First-principles data

According to DFT (r2SCAN), GaGeSb (R-3m) has a volume of 27 Å³/atom.

Measurements on unstrained NiSe2 (Pa-3) find a volume of 17.67 Å³/atom (diffraction). At the vdW-DF-cx level, nickel diselenide (P-3m1) (-2.4% equibiaxial strain in (0001)) shows a volume of 18 Å³/atom.

According to DFT (r2SCAN), VCr3B8 (P6/mmm) has a volume of 8 Å³/atom.

Experimentally, CuAl (C2/m) has a volume of 14.03 Å³/atom (diffraction). At the hybrid DFT (HSE06) level, CuAl (Pm-3m) shows a volume of 13 Å³/atom.

At the DFT (PBEsol) level, MgBiO3 (R-3) (+2% biaxial strain in the (10-10) plane) shows a volume of 14 Å³/atom.

At the r2SCAN+rVV10 level, ordered MoS0.5Se0.5Te (R3m) (-1.2% equibiaxial strain in (0001)) shows a volume of 22 Å³/atom.

As measured, CaTe (Fm-3m) has a volume of 31.93 Å³/atom (diffraction). At the HSE12 level, calcium monotelluride (P63/mmc) shows a volume of 33 Å³/atom.

At the SCAN level, InB3N4 (P-43m) shows a volume of 8 Å³/atom.

According to vdW-DF-cx, IrCuIn4 (P4/mmm) has a volume of 21 Å³/atom.

According to DFT (r2SCAN), ordered Hf0.5Zr0.5Rh3 (P4/mmm) has a volume of 15 Å³/atom.

At the vdW-DF3-opt2 level, PdAu5 (Cmmm) shows a volume of 17 Å³/atom.

At the SevenNet-l3i5 (machine-learned potential) level, CuIn3As2S2 (P-4m2) shows a volume of 25 Å³/atom.

At the DFT (PBEsol) level, Ni7Ge (Fm-3m) shows a volume of 11 Å³/atom.

According to DFT (r2SCAN), ordered In0.5Ga0.5As (R3m) has a volume of 26 Å³/atom.

According to PET-OMat-S (machine-learned potential), GaAlNP (P3m1) (at 3 GPa) has a volume of 15 Å³/atom.

According to optPBE-vdW, Rb2BiSbO4 (C2) (-1.5% strain applied along the [100] axis) has a volume of 22 Å³/atom.

At the DFT (LDA) level, ordered K0.25Na0.75CN (Fmm2) shows a volume of 16 Å³/atom.

At the DFT (PBEsol) level, CsK2Br3 (I4/mmm) shows a volume of 40 Å³/atom.

According to DFT (PBEsol), Y2AuGe (Amm2) has a volume of 23 Å³/atom.

According to BEEF-vdW, Sc3Tl2InTe6 (C2/m) has a volume of 33 Å³/atom.

At the hybrid DFT (HSE06) level, InAl3N3P (Amm2) shows a volume of 14 Å³/atom.

At the PET-OMat-S (machine-learned potential) level, ordered Hf0.5Zr0.5Mn2 (F-43m) (-0.5% strain applied along the [110] axis) shows a volume of 14 Å³/atom.

At the r2SCAN+rVV10+SOC level, SrZnInGa2 (C2) shows a volume of 22 Å³/atom.

According to DFT (PBEsol), KTlI2 (R3m) has a volume of 42 Å³/atom.